{"compound": "orthorhombic MgO₄Sn₃", "space_group": "Pmm2", "method": "PBEsol", "electron band mass [m0]": 0.41}
{"compound": "WC-type niobium mononitride", "expt.": "volume 10.44 Å³/atom (diffraction)", "method": "PBE", "cell volume per atom [Å³/atom]": 10.9}
{"compound": "monoclinic Al₂B₄N₅P", "space_group": "Cm", "method": "rev-vdW-DF2", "minimum first-shell distance around P [Å]": 1.835, "longest P–X distance (X = first-shell neighbor) [Å]": 1.960}
{"compound": "cubic As₄Ge₃", "space_group": "I4̄3d", "system": "under biaxial strain of +0.8% in the (001) plane", "method": "SevenNet-l3i5+D3(BJ) (machine-learned potential)", "remark": "without LO-TO splitting", "highest phonon wavenumber at q = 0 (without LO–TO splitting) [1/cm]": 235}
{"compound": "wurtzite InN", "space_group": "P63mc", "expt.": "InN (F-43m): highest zone-centre phonon 457 cm⁻¹ (film, Raman scattering)", "method": "PBEsol", "remark": "without LO-TO splitting", "highest phonon wavenumber at q = 0 (without LO–TO splitting) [1/cm]": 562}
{"compound": "monoclinic CNTi₂", "space_group": "Cm", "method": "GFN1-xTB (tight binding)", "cell volume per atom [Å³/atom]": 9.5}
{"compound": "Ba3Ta2VO9", "space_group": "P-3m1", "method": "PBE+U", "largest single-site spin moment (m_max) [μ_B]": 2.560}
{"compound": "monoclinic LaLuS₃", "space_group": "C2/m", "method": "MACE-MPA-0 (machine-learned potential)", "lowest zone-center optical phonon frequency (negative if imaginary) [1/cm]": -64.82}
{"compound": "orthorhombic O₃SiSn", "space_group": "Amm2", "method": "mBJ", "hole effective mass (harmonic mean over directions) [m0]": 1.242}
{"compound": "rutile vanadium(IV) oxide", "system": "under biaxial strain of +0.5% in the (001) plane", "method": "PBE", "remark": "doubtful", "DOS near E_F (about ±0.2 eV) [states/eV per atom]": 0.848}
{"compound": "trigonal Ge₂Si₃Sn", "space_group": "P3m1", "system": "ε_[11̄00] = +2.25%, uniaxial", "method": "PBE", "cell volume per atom [Å³/atom]": 24.3}
{"compound": "rhombohedral CdS₂Se₂Zn₃", "space_group": "R3m", "system": "(112̄0)-plane biaxial strain: +2.4%, cell clamped out of plane", "method": "PBEsol", "remark": "doubtful", "relative permittivity ε_r (electronic contribution, averaged over directions)": 7.007, "polarization-averaged long-wavelength refractive index": 2.647}
{"compound": "tetragonal Ge₃NbSi₃W₂", "space_group": "I4mm", "method": "r2SCAN", "lattice parameter a [Å]": 3.285, "unit-cell parameter c [Å]": 24.35, "mass density [g/cm3]": 9.640, "average nearest-neighbor distance ⟨d_NN⟩ [Å]": 2.652, "minimum first-shell distance around W [Å]": 2.646, "longest W–X distance (X = first-shell neighbor) [Å]": 2.757}
{"compound": "anyuiite (AuPb₂)", "expt.": "band gap 0 eV (a metal, no gap)", "method": "PBE", "computed band gap [eV]": 0.00}
{"compound": "trigonal CGeSi₂", "space_group": "P3m1", "method": "LDA", "cell volume per atom [Å³/atom]": 14.9}
{"compound": "GaInSe₂", "system": "2D slab, in-plane strain: -0.75%, biaxial", "method": "HSE06", "computed E_g^dir [eV]": 2.472}
{"compound": "trigonal Ga₃InSe₄", "space_group": "P3m1", "method": "LDA", "electron band mass [m0]": 0.07}
{"compound": "monoclinic MgO₇Zn₆", "space_group": "Cm", "system": "(001)-plane biaxial strain: +1.5%, cell clamped out of plane", "method": "PBE", "average nearest-neighbor distance ⟨d_NN⟩ [Å]": 2.016, "minimum first-shell distance around O [Å]": 2.003, "longest O–X distance (X = first-shell neighbor) [Å]": 2.031}
{"compound": "trigonal O₉SeTe₂", "space_group": "P3̄m1", "system": "8 GPa", "method": "PBE", "lattice parameter a [Å]": 5.252, "unit-cell parameter c [Å]": 6.432, "mass density [g/cm3]": 5.168, "average nearest-neighbor distance ⟨d_NN⟩ [Å]": 1.828, "minimum first-shell distance around Se [Å]": 1.788, "longest Se–X distance (X = first-shell neighbor) [Å]": 1.788}
{"compound": "monoclinic Ge₂In₂STe₄", "space_group": "Cm", "method": "r2SCAN", "cell volume per atom [Å³/atom]": 29.9}
{"compound": "monoclinic As₅Nb₆P", "space_group": "C2", "system": "under biaxial strain of +1% in the (001) plane", "method": "PBEsol", "longest As–X distance (X = first-shell neighbor) [Å]": 2.647, "relative change in the (001) interplanar spacing [%]": -0.400}
{"compound": "rhombohedral Cl₆Cs₂LiLu", "space_group": "R3̄m", "system": "+2.4% uniaxial deformation along [112̄0], cell otherwise fixed", "method": "HSE06@PBE", "computed band gap [eV]": 6.82}
{"compound": "orthorhombic Al₄AsP₂Sb", "space_group": "Pmm2", "system": "ε_[001] = -1.5%, uniaxial", "method": "LDA", "computed E_g^dir [eV]": 0.633}
{"compound": "orthorhombic F₇Li₂MnPt", "space_group": "Imma", "method": "PBE+U", "lattice parameter a [Å]": 8.644, "unit-cell parameter b [Å]": 10.30, "unit-cell parameter c [Å]": 6.707}
{"compound": "hexagonal Au₅Ba", "space_group": "P6/mmm", "system": "ε_[11̄00] = +4.5%, uniaxial", "expt.": "unstrained Au5Ba (P6/mmm): volume 21.23 Å³/atom (diffraction)", "method": "r2SCAN", "cell volume per atom [Å³/atom]": 22.5}
{"compound": "monoclinic Cl₂CuFV", "space_group": "C2/m", "system": "4.5 GPa", "method": "HSE06", "computed band gap [eV]": 3.05}
{"compound": "HgZnSe2", "space_group": "R3m", "system": "+2% biaxial strain in the (0001) plane, other dimensions held", "method": "PBEsol", "remark": "without LO-TO splitting", "highest phonon wavenumber at q = 0 (without LO–TO splitting) [1/cm]": 201}
{"compound": "tetragonal AlGa₂Sb₃", "space_group": "I4̄m2", "method": "AM05", "elastic stiffness constant C13 [GPa]": 35.86, "elastic stiffness constant C33 [GPa]": 79.87, "elastic stiffness constant C44 [GPa]": 38.59, "Poisson's ratio (Voigt–Reuss–Hill average)": 0.246, "Vickers hardness predicted by an empirical model [GPa]": 4.657, "longitudinal sound velocity v_l (polycrystalline) [km/s]": 4.250}
{"compound": "rhombohedral MoW₃", "space_group": "R3̄m", "system": "under biaxial strain of -1% in the (0001) plane", "method": "r2SCAN", "DOS near E_F (about ±0.2 eV) [states/eV per atom]": 0.434, "⟨v_F⟩ [10⁵ m/s]": 8.156, "strain energy per atom [meV per atom]": 5.548, "⟨σ_∥⟩ (tension positive) [GPa]": -5.458}
{"compound": "hexagonal MoSe₄W", "space_group": "P6̄m2", "system": "(0001)-plane biaxial strain: +2%, cell clamped out of plane", "method": "GFN1-xTB (tight binding)", "remark": "doubtful: it relaxed to a cell whose proportions differ from the given one's by over 8%", "strain energy per atom [meV per atom]": 8.395, "⟨σ_∥⟩ (tension positive) [GPa]": 3.368}
{"compound": "tetragonal AlAs₂Ga₂P", "space_group": "I4̄m2", "method": "PBE", "cell volume per atom [Å³/atom]": 22.7}
{"compound": "tetragonal Al₂CoNi₂", "space_group": "I4/mmm", "method": "MACE-MPA-0 (machine-learned potential)", "bulk elastic modulus [GPa]": 165}